Compound & Symmetry & System & expt. & Method & Remark & Result \\
\hline
zinc blende FeO & - & - & FeO (Fm-3m): density 5870 kg/m³ & PBEsol & not the ground state & density 5.095 g/cm^3; average distance from each atom to its closest neighbor 1.966 Å; lattice parameter a 4.541 Å; ⟨d$_{NN}$⟩ (Fe site, 4-fold coordination) 1.966 Å \\
trigonal Hf3 S4 Se4 V1 & P$\bar{3}$m1 & - & - & PBE+D3(BJ) & - & density 6.574 g/cm^3; average distance from each atom to its closest neighbor 2.553 Å; lattice parameter a 3.588 Å; c-axis length 23.34 Å; ⟨d$_{NN}$⟩ (Hf site, 6-fold coordination) 2.574 Å \\
monoclinic Al2 Ni1 Ru1 & P2$_1$ & - & - & PBE & - & density 6.628 g/cm^3; average distance from each atom to its closest neighbor 2.464 Å; lattice parameter a 4.745 Å; b-axis lattice constant 4.739 Å; c-axis length 4.763 Å; conventional unit cell angle β 90.03 ° \\
CdMgHg2STe3 & Aem2 & - & - & PBE & - & density 5.945 g/cm^3; average distance from each atom to its closest neighbor 2.697 Å; lattice parameter a 9.133 Å; b-axis lattice constant 9.102 Å; c-axis length 12.80 Å \\
orthorhombic K1 O6 Sc1 Zr2 & Amm2 & - & - & r²SCAN & - & density 4.269 g/cm^3; average distance from each atom to its closest neighbor 2.090 Å; lattice parameter a 8.216 Å; b-axis lattice constant 5.712 Å; c-axis length 6.010 Å; ⟨d$_{NN}$⟩ (Zr site, 6-fold coordination) 2.098 Å \\
spinel CdIn2O4 & Fd-3m & - & density 6.92 g/cm³ (spinel, powder), a = 9.167 Å (spinel) & r²SCAN & - & density 6.870 g/cm^3; average distance from each atom to its closest neighbor 2.194 Å; lattice parameter a 9.225 Å; ⟨d$_{NN}$⟩ (In site, 6-fold coordination) 2.191 Å \\
monoclinic Mo1 O8 Ti1 W2 & Cm & - & - & r²SCAN & - & density 8.002 g/cm^3; average distance from each atom to its closest neighbor 1.943 Å; lattice parameter a 9.654 Å; b-axis lattice constant 3.948 Å; c-axis length 7.808 Å; conventional unit cell angle β 116.9 ° \\
rhombohedral Mg3 Pb1 Se2 Te2 & R3m & - & - & PBE & - & density 5.561 g/cm^3; average distance from each atom to its closest neighbor 2.890 Å; lattice parameter a 4.161 Å; c-axis length 41.43 Å; ⟨d$_{NN}$⟩ (Mg site, 6-fold coordination) 2.898 Å \\
cubic O1 Sn1 & Fm$\bar{3}$m & - & O1 Sn1 (cubic or tetragonal): density 6.446 g/cm³ & rev-vdW-DF2 & - & density 6.787 g/cm^3; average distance from each atom to its closest neighbor 2.545 Å; lattice parameter a 5.089 Å; minimum distance from Sn to any other atom 2.545 Å \\
orthorhombic Ru1 Si1 & Pnma & - & Ru1 Si1 (cubic): density 8.3 g/cm³ (from unit cell size, the other of two cubic modifications, X-ray powder diffraction) & PBE & - & density 7.854 g/cm^3; average distance from each atom to its closest neighbor 2.453 Å; lattice parameter a 5.772 Å; b-axis lattice constant 2.971 Å; c-axis length 6.369 Å; minimum distance from Ru to any other atom 2.453 Å \\
tetragonal Cu1 Ni4 Sn5 & P4/m & - & - & r²SCAN & - & density 8.952 g/cm^3; average distance from each atom to its closest neighbor 2.695 Å; lattice parameter a 7.227 Å; c-axis length 3.167 Å; Sn-site bond distance averaged over the first neighbor shell 2.946 Å \\
monoclinic Cd1 Mg2 S4 Zn1 & Pm & - & - & PBE & - & density 3.193 g/cm^3; average distance from each atom to its closest neighbor 2.425 Å; lattice parameter a 6.567 Å; b-axis lattice constant 4.027 Å; c-axis length 6.974 Å; conventional unit cell angle β 90.01 ° \\
tetragonal Ni2 Pd1 & I4/mmm & ferromagnetic (100) planes stacked antiferromagnetically & - & PBE & - & density 9.997 g/cm^3; average distance from each atom to its closest neighbor 2.501 Å \\
orthorhombic Ag2 Ga2 Se1 Te3 & Fmm2 & - & - & PBEsol & - & density 7.078 g/cm^3; average distance from each atom to its closest neighbor 2.661 Å; lattice parameter a 6.442 Å; b-axis lattice constant 11.43 Å; c-axis length 10.41 Å; ⟨d$_{NN}$⟩ (Ag site, 10-fold coordination) 3.246 Å \\
tetragonal Cd1 Hg5 Sb4 & P$\bar{4}$2m & - & - & PBEsol & - & density 8.652 g/cm^3; average distance from each atom to its closest neighbor 2.918 Å; lattice parameter a 6.753 Å; c-axis length 6.745 Å; Hg-site bond distance averaged over the first neighbor shell 3.054 Å \\
BaPb3S2Se2 & R-3m & - & - & PBEsol & - & density 7.131 g/cm^3; average distance from each atom to its closest neighbor 3.032 Å; lattice parameter a 4.322 Å; c-axis length 42.37 Å; ⟨d$_{NN}$⟩ (Ba site, 6-fold coordination) 3.198 Å \\
YCo3AlSi & P-6m2 & - & - & PBE & - & density 6.263 g/cm^3; average distance from each atom to its closest neighbor 2.444 Å \\
orthorhombic Cd1 In8 Ni1 & C222 & - & - & PBEsol & - & density 7.608 g/cm^3; average distance from each atom to its closest neighbor 2.683 Å; lattice parameter a 6.669 Å; b-axis lattice constant 11.09 Å; c-axis length 6.434 Å; In-site bond distance averaged over the first neighbor shell 2.657 Å \\
trigonal As1 Ba1 Nb1 O6 & P312 & - & - & PBE & - & density 4.903 g/cm^3; average distance from each atom to its closest neighbor 1.986 Å; lattice parameter a 5.223 Å; c-axis length 5.750 Å; ⟨d$_{NN}$⟩ (Ba site, 6-fold coordination) 2.722 Å \\
tetragonal Cu1 In1 Te2 & P4/mmm & - & Cu1 In1 Te2 (I-42d): density 6.02 g/cm³ (298 K) & LDA & - & density 7.615 g/cm^3; average distance from each atom to its closest neighbor 2.848 Å; lattice parameter a 4.074 Å; c-axis length 5.696 Å; minimum distance from Cu to any other atom 2.848 Å \\
rutile GeO$_2$ & - & - & density 6.239 g/cm³ (α, tetragonal, 293 K), a = 4.396 Å (298 K, X-ray powder diffraction) & r²SCAN & - & density 6.197 g/cm^3; average distance from each atom to its closest neighbor 1.881 Å; lattice parameter a 4.414 Å; c-axis length 2.878 Å; minimum distance from Ge to any other atom 1.881 Å \\
tetragonal C2 Mn6 Si1 Sn1 & P4/mmm & - & - & PBEsol & - & density 7.722 g/cm^3; average distance from each atom to its closest neighbor 2.037 Å; lattice parameter a 5.349 Å; c-axis length 3.762 Å; ⟨d$_{NN}$⟩ (Si site, 12-fold coordination) 2.627 Å \\
MoSi2-type Hf$_2$Cu & - & - & a = 3.17, c = 11.133 Å (diffraction) & PBEsol & - & density 12.92 g/cm^3; average distance from each atom to its closest neighbor 2.803 Å; lattice parameter a 3.134 Å; c-axis length 11.01 Å; ⟨d$_{NN}$⟩ (Cu site, 12-fold coordination) 2.914 Å \\
rhombohedral Al1 Mg2 Nb1 S6 & R3 & - & - & PBE & - & density 2.937 g/cm^3; average distance from each atom to its closest neighbor 2.387 Å; lattice parameter a 6.227 Å; c-axis length 18.23 Å; Mg-site bond distance averaged over the first neighbor shell 2.569 Å \\